Q: What does PET-MAD-S 1.6 (machine-learned potential) give for TaWMoN3 (P3m1) (+1% biaxial strain in the (0001) plane)?
A: The volume is 10 Å³ per atom.

Q: What does HSE06 give for aluminum antimonide (No. 216) (-1% [111] uniaxial strain) (remark: doubtful: the k-points may have missed a band edge, or a crossing of bands)?
A: The calculated band-gap energy is 1.7 eV.
When unstrained AlSb (F-43m) is measured, the band gap is 1.63 eV (300 K, bulk).

Q: What does rVV10 give for CdSb4Te7 (No. 164)?
A: The frequency of the lowest Γ-point optical mode (negative values denote imaginary frequencies) is 18.68 cm^-1.

Q: What does SevenNet-l3i5 (machine-learned potential) give for Cu4AlGa3O8 (P-3m1)?
A: The volume is 11 Å³ per atom.

Task: estimate the PBEsol result for AgErSn (No. 216).
Answer: ρ 8.798 g/cm3, mean NN distance 2.890 Å, cell parameter a 6.674 Å and average of the 8 shortest interatomic distances from the Ag site 2.890 Å

Q: What does SevenNet-0 (machine-learned potential) give for layered perovskite MoO4Sr2 (No. 139)?
A: The volume is 15 Å³ per atom.

Q: What does PBE give for Ge (Fm-3m) (at 1.5 GPa)?
A: The density of states N(E) averaged over approximately E_F ± 0.4 eV is 0.436 states/eV per atom.

Task: estimate the SevenNet-l3i5 (machine-learned potential) result for AlInS3 (No. 194).
Answer: heat of formation -0.7 eV atom⁻¹

Q: What does PBEsol give for NbO5Ta (No. 11)?
A: The effective mass of electrons is 0.56 m_e.

Task: estimate the r2SCAN result for In2Sb2Yb (No. 164).
Answer: volume 31 Å³ per atom

Q: What does LDA give for InVP2Br2 (P-6m2) (-1% uniaxial strain along [1-100])?
A: The volume is 22 Å³ per atom.

Task: estimate the PET-OMAD-S (machine-learned potential) result for MoN4TaW2 (No. 156) (+2.4% (0001) biaxial strain).
Answer: volume 12 Å³ per atom

Task: estimate the PBE+D3 result for rhombohedral bismuth selenide (remark: without LO-TO splitting).
Answer: maximum zone-center phonon frequency (no LO-TO splitting) 178 cm^-1
Experimentally, it has a highest zone-centre phonon of 173 cm⁻¹ (Raman).

Q: What does PET-OMat-S (machine-learned potential) give for N2NiSn (No. 156)?
A: The K_0 is 147 GPa.

Q: What does PBEsol give for Pb2Pd2Yb (No. 139) (under an applied pressure of 4.5 GPa)?
A: The density of states N(E) averaged over approximately E_F ± 0.2 eV is 0.431 states/eV per atom.

Task: estimate the PBEsol result for 15R-zinc sulfide (under an applied pressure of 9 GPa).
Answer: static dielectric constant κ 8
In experiments on ZnS (sphalerite, F-43m) at ambient pressure, the static permittivity is 8.3 (at 10^12 Hz).